{"compound": "ZnGeN2", "space_group": "P3m1", "system": "+1.6% uniaxial strain parallel to [11-20]", "method": "DFT (PBE)", "volume [Å³/atom]": 12.0, "measured": "unstrained ZnGeN2 (Pna21): volume = 11.40 Å³/atom (diffraction)"}
{"compound": "beta-SbO2", "space_group": "C2/c", "method": "SevenNet-l3i5 (machine-learned potential)", "volume [Å³/atom]": 13.7, "measured": "volume = 12.66 Å³/atom (diffraction)"}
{"compound": "V4N", "space_group": "Pm-3m", "method": "SevenNet-0 (machine-learned potential)", "volume [Å³/atom]": 11.7}
{"compound": "MgAgSb", "space_group": "F-43m", "system": "-1.2% biaxial strain in the (001) plane", "method": "MACE-MPA-0 (machine-learned potential)", "volume [Å³/atom]": 23.6, "measured": "unstrained MgAgSb (I-4c2): volume = 22.27 Å³/atom (diffraction)"}